Computed values

Ta<sub>2</sub>Pt<sub>3</sub>Se<sub>8</sub> (Pbam) was studied in DFT (r2SCAN), where its average volume per atom equals 23 A^3/atom.

Lu<sub>2</sub>Ni<sub>2</sub>I (P6<sub>3</sub>/mmc) was studied in DFT (r2SCAN), where its mean specific surface energy of the Wulff polyhedron equals 0.59 J/m2, its fraction of the Wulff shape covered by the predominant {hkl} family equals 62 %, its flatness of the minimum-surface-energy crystal shape equals 3.47, its elongation of the Wulff shape equals 1 and its ECS sphericity equals 0.73.

Within DFT (r2SCAN), TbZrNi<sub>2</sub>Bi<sub>2</sub> (P-4m2) is found to have an E<sub>f</sub> of -0.6 eV atom⁻¹.

ErZn<sub>2</sub>Si<sub>2</sub> (I4/mmm) was studied in DFT (r2SCAN), where its E<sub>f</sub> equals -0.3 eV atom⁻¹.

CsBaInTe<sub>3</sub> (C2/m) was studied in DFT-LDA, where its calculated VBM–CBM gap equals 0.7 eV.

Within DFT (r2SCAN), FeSi<sub>2</sub> (Cmcm) is found to have a maximum on-site magnetic moment of 0.86 μB, a μ_0M_s of 0.00 T, a modulus of the electron spin polarization P(E<sub>F</sub>) of 0.0 % and a magnetic energy difference ΔE = E<sub>other</sub> − E<sub>FM</sub> (lowest-energy other order) of -19 meV per magnetic atom.

Within DFT (r2SCAN), a (100)-oriented surface of Ca<sub>4</sub>LaO<sub>5</sub> (I4/m) is found to have a surface energy γ of 0.8 J/m2.

Within r2SCAN+rVV10, ordered Mg<sub>0.5</sub>Cd<sub>2.5</sub>AsCl<sub>3</sub> (P-3m1) is found to have a crystallographic density D<sub>x</sub> of 4.36 g/cm3, a formation energy ΔE<sub>cp</sub> relative to the most competing phases of 26 meV per atom and a cohesive energy E<sub>c</sub> of 2.72 eV atom⁻¹.

Within PBE (216 sites) and PyCCE, NV⁻ in diamond (ε = (−2, +2, +2)%, [¹³C] = 1.1%) is found to have an isotropic part of the ¹³C hyperfine tensor at C1 of 128 MHz, a mean number of nuclear memory spins per centre of 0.396 and a Ramsey coherence time T<sub>2</sub>* of 1.65 µs.

NaLi<sub>3</sub>SiO<sub>4</sub> (P1) was studied in DFT-LDA, where its average volume per atom equals 10 A^3/atom. In the lab, NaLi3SiO4 (I41/a) shows a volume of 10.20 Å³/atom (293 K, diffraction).

A (100)-oriented surface of CaPt<sub>3</sub>B (Pm-3m) was studied in r2SCAN+rVV10, where its surface energy γ equals 1.1 J/m2.

Within DFT (r2SCAN), ThPd2Al3 (P6/mmm) is found to have a crystallographic density D<sub>x</sub> of 8.03 g/cm3, a formation energy ΔE<sub>cp</sub> relative to the most competing phases of -71 meV per atom, a cohesive energy E<sub>c</sub> of 5.05 eV atom⁻¹ and a Fermi-level density of states of 0.32 per eV per atom.